* Al3Ga4As4Sb3 (P1), Ge dopant on an As site (site 3 of 4), 1 in 8: HSE06 calculated largest gap near EF 1.001 eV, calculated HOMO-LUMO energy gap ΔEHL 0.000 eV
* SrCu2GeS4 (P3221), neutral S vacancy (site 1 of 2), 24-atom cell: DD-r2SCANH calculated largest gap near EF 2.155 eV, calculated HOMO-LUMO energy gap ΔEHL 2.155 eV [measured: undoped SrCu2GeS4 (trigonal): band gap 2.8 eV]
* Ga3Pb3Ge2SbO14 (P321), Sc dopant on a Pb site, 1 in 6: HSE06 calculated largest gap near EF 4.053 eV, calculated HOMO-LUMO energy gap ΔEHL 0.000 eV
* Zn2RbBO3Cl2 (R32), Ge dopant on a B site, 1 in 4: HSE06 (remark: doubtful) calculated largest gap near EF 2.235 eV [measured: undoped Zn2RbBO3Cl2 (R32): optical gap 6.26 eV (UV absorption)]
* YBaBSe4 (P2_1/m), I dopant on a Se site (site 1 of 3), 1 in 16: optB88-vdW (remark: doubtful) calculated largest gap near EF 0.783 eV
* Ba3CaTe4 (P2/c): rev-vdW-DF2 calculated largest gap near EF 1.476 eV, calculated HOMO-LUMO energy gap ΔEHL 1.476 eV
* NiRb2Br5 (I4mm): HSE06 (remark: doubtful) calculated largest gap near EF 1.082 eV
* antimony telluride iodide (SbTeI) (C2/m), Br dopant on a Te site, 1 in 12: HSE06+D3(BJ) calculated largest gap near EF 1.030 eV, calculated HOMO-LUMO energy gap ΔEHL 0.000 eV [measured: undoped SbTeI (phase not stated): optical gap 1.28 eV (in the basal plane, E perpendicular to c)]
* Ga2CuAsSe2 (I-4m2): r2SCAN+D3(BJ)-ATM calculated largest gap near EF 0.241 eV, calculated HOMO-LUMO energy gap ΔEHL 0.241 eV
* Si6Ge5S (Cm), close pair: PBEsol calculated largest gap near EF 0.430 eV, calculated HOMO-LUMO energy gap ΔEHL 0.000 eV
* MoZn3N4 (Pmn2_1), O dopant on a N site (site 2 of 3), 1 in 16: HSE06 calculated largest gap near EF 2.190 eV, calculated HOMO-LUMO energy gap ΔEHL 1.023 eV, net μ_spin per cell 1 Bohr magnetons, maximum spin magnetic moment on a single atom 0.743 Bohr magnetons
* ordered SnGe1.5Si0.5N4 (R3m): PBEsol calculated largest gap near EF 1.506 eV, calculated HOMO-LUMO energy gap ΔEHL 1.506 eV
* Bi2SSe2 (C2/m): DD-r2SCANH calculated largest gap near EF 0.955 eV, calculated HOMO-LUMO energy gap ΔEHL 0.955 eV
* ordered MoSe1.25Te0.75 (P1): HSE06+D3(BJ) calculated largest gap near EF 1.137 eV, calculated HOMO-LUMO energy gap ΔEHL 1.137 eV
* ordered CdSe0.5Te0.5 (Pmm2), S dopant on a Se site (site 2 of 3), 1 in 6: CAM-B3LYP calculated largest gap near EF 3.668 eV, calculated HOMO-LUMO energy gap ΔEHL 3.668 eV
* SrMgH4 (Cmc21), La substituting for Sr, 1 in 8: HSE06 (remark: doubtful: a missing or small moment may come from starting with too little spin, or none) calculated largest gap near EF 3.181 eV, calculated HOMO-LUMO energy gap ΔEHL 0.000 eV
* InMnAgTe3 (P1): r2SCAN calculated largest gap near EF 0.871 eV, calculated HOMO-LUMO energy gap ΔEHL 0.871 eV
* FePO4 (C2): DD-RSH-CAM calculated largest gap near EF 8.021 eV, calculated HOMO-LUMO energy gap ΔEHL 8.021 eV, maximum spin magnetic moment on a single atom 4.303 Bohr magnetons [measured: FePO4 (Pnma): ordered moment 4.15 μB (for Fe, at 2 K, by neutron diffraction, on a powder)]
* ordered PbS0.6Se0.4 (C2/m), P dopant on a S site (site 1 of 2), 1 in 9: r2SCAN calculated largest gap near EF 0.378 eV, calculated HOMO-LUMO energy gap ΔEHL 0.000 eV
* HgAg2O4 (I4_1/a): mTASK calculated largest gap near EF 1.142 eV, calculated HOMO-LUMO energy gap ΔEHL 1.142 eV
* ZrSn3S7Se (Pm): RS-DDH calculated largest gap near EF 1.208 eV, calculated HOMO-LUMO energy gap ΔEHL 1.208 eV
* orthorhombic BaSi2 (Pnma), Na substituting for Si (site 2 of 3), 1 in 16: GW (G₀W₀@r2SCAN) (remark: doubtful) calculated largest gap near EF 0.360 eV [measured: undoped BaSi2 (orthorhombic, BaSi2 type, Pnma): band gap 1.3 eV (300 K, indirect; one of two listed values)]
* ordered K0.5Li0.5CuBr2 (I222), Na dopant on a Li site, 1 in 4: TASK calculated largest gap near EF 3.062 eV, calculated HOMO-LUMO energy gap ΔEHL 3.062 eV
* beta-cadmium(II) oxalate, Ge dopant on a C site, 1 in 8: HISS calculated largest gap near EF 5.324 eV, calculated HOMO-LUMO energy gap ΔEHL 5.324 eV